Zn2SnGeP4 (I-4), lattice fixed to that of Cd2SnGeP4 / DFT-PBEsol / calculated min. direct gap: 0.373 eV
FrAu2CuTe2 (C2/m) / HISS / calculated min. direct gap: 1.876 eV
Sr2LaTaO6 (C2/m) / DFT (r2SCAN) / calculated min. direct gap: 4.462 eV
AgInSe2O8 (C2/m) / DFT-PBEsol / calculated min. direct gap: 0.825 eV
KCdSbCl6 (P312), ε_biax = -3% in the (0001) plane / SCAN / calculated min. direct gap: 3.745 eV
cadmium cyanamide (CdCN2) (R-3m), strained +4.5% in shear between [0001] and [11-20] / hybrid DFT (HSE06) / calculated min. direct gap: 3.673 eV / strain energy per atom: 1.198 meV per atom / τ: 0.640 GPa
orthorhombic tridymite (silicon dioxide) (C2221), +1% biaxial strain parallel to (001), zero out-of-plane strain / hybrid DFT (HSE06) / calculated min. direct gap: 7.353 eV [experimental value: unstrained SiO2 (P42/mnm): optical gap = 8.75 eV (single crystal, 290 K, optical absorption threshold)]
Mg2CdZnO4 (P-4m2), +0.5% uniaxial strain along [001] / hybrid DFT (HSE06) / calculated min. direct gap: 2.918 eV